Formula	Symmetry	Case	Functional	Remark	Result	observed
monoclinic Ta2TiVC4	No. 10	+3% equibiaxial strain in (001)	PBEsol	-	longest distance from C to its first shell of neighbours 2.228 Å; strain normal to the (001) plane -1.831 %	-
bismuth sulfide	-	2D form, isotropic in-plane strain of +1%	HSE06	-	calculated band gap 2.1 eV	-
trigonal Mn2BiBr	No. 156	lattice fixed to that of Mn2BiCl	PBE	-	calculated band gap 0.2 eV	-
rhombohedral ordered Cd0.2Zn0.8S	No. 160	-	SevenNet-l3i5+D3(BJ) (machine-learned potential)	without LO-TO splitting	highest zone-center phonon frequency 338 cm-1	-
CsCl-type VMn	-	-	SevenNet-l3i5 (machine-learned potential)	-	volume 12 Å³/atom	volume = 12.19 Å³/atom (diffraction)
trigonal BaSnCO	No. 156	lattice fixed to that of PbSnCO	HSE06	-	calculated smallest direct gap 1.617 eV	-
orthorhombic In3GaSbAs3	No. 25	+1% equibiaxial strain in (001)	r2SCAN	-	energy relative to the unstrained cell 1.369 meV/atom; mean in-plane stress, positive in tension 0.798 GPa	-
rhombohedral AgAuAl	No. 160	-	SevenNet-l3i5 (machine-learned potential)	-	lowest optical phonon at the zone centre (negative if imaginary) 54.96 cm⁻¹	-
monoclinic cobalt aluminide	No. 12	non-spin-polarized	LDA (VWN)	-	calculated band gap 0.0 eV	CoAl (Pm-3m): band gap = 0 eV (metallic, no gap)
pyrargyrite Ag3SbS3	R3c	-2.4% biaxial strain in the (0001) plane	LDA	-	lattice constant a 10.19 Å; lattice constant c 9.474 Å; density 6.333 g/cm³; mean distance to the nearest neighbour 2.399 Å; shortest distance from Ag to its first shell of neighbours 2.381 Å; longest distance from Ag to its first shell of neighbours 2.624 Å	unstrained Ag3SbS3 (pyrargyrite, R3c): a = 11.052, c = 8.718 Å (299 K, X-ray diffraction), density = 5.8 g/cm³ (specific gravity, rounded)
L12 FePd3	-	-	optB88-vdW	-	density of states within about 0.2 eV of the Fermi level 0.805 states/eV per atom; mean Fermi velocity 3.067 10⁵ m/s; spin polarisation near the Fermi level -47.66 %; largest spin moment on one atom 3.332 μB	ordered moment = 2.7 μB (Cu3Au type, for Fe)
In2GaAlO6	P-6m2	+2% biaxial strain in the (11-20) plane	GW (G₀W₀@PBE)	-	calculated smallest direct gap 3.475 eV	-
Sb4SSe3Te2	-	2D form	PBE	-	electron affinity 4.7 eV	-
Sr2PbTiO6	P4/mmm	-	LDA	doubtful	hole mass (harmonic mean over directions) 0.516 m_e	-
paraelectric antimony sulfoiodide	-	-	HSE06@PBE	-	calculated smallest direct gap 2.428 eV	smallest direct gap = 1.88 eV (paraelectric, along c, 298 K, E parallel to c, absorption edge)
orthorhombic Li2FeO3	No. 36	-	LDA+U	-	largest spin moment on one atom 3.327 μB	-
orthorhombic TlBiW2O6	No. 25	-	r2SCAN	-	density of states within about 0.2 eV of the Fermi level 0.265 states/eV per atom	-
cubic lutetium hexaboride	No. 221	-	r2SCAN+rVV10	-	volume 10 Å³/atom	-
AgAuB2C2	P-3m1	-3% biaxial strain in the (0001) plane	vdW-DF-cx	-	density of states within about 0.2 eV of the Fermi level 0.245 states/eV per atom	-
Na3LiS4	P-6m2	-3% uniaxial strain along [0001], other dimensions held	PBEsol	-	mean distance to the nearest neighbour 2.462 Å; shortest distance from Li to its first shell of neighbours 2.709 Å; longest distance from Li to its first shell of neighbours 2.709 Å	-
hexagonal dinickel germanide	No. 194	at 9 GPa	LAK	-	density of states within about 0.2 eV of the Fermi level 0.536 states/eV per atom	-
HfGeO4	P-421m	-	SevenNet-0 (machine-learned potential)	-	bulk modulus 198 GPa	HfGeO4 (I41/a): bulk modulus = 242 GPa
SnSi3O8	C2	-	PBE	-	density 2.796 g/cm³; mean distance to the nearest neighbour 1.657 Å; lattice constant a 7.332 Å; lattice constant b 7.302 Å; lattice constant c 7.342 Å; β of the conventional cell 90.44 °	-
trigonal Cu2ZrP2	No. 164	+1.6% equibiaxial strain in (0001)	PBEsol	-	lattice constant a 3.842 Å; lattice constant c 6.023 Å; density 6.046 g/cm³; mean distance to the nearest neighbour 2.378 Å; shortest distance from Zr to its first shell of neighbours 2.687 Å; longest distance from Zr to its first shell of neighbours 2.687 Å	-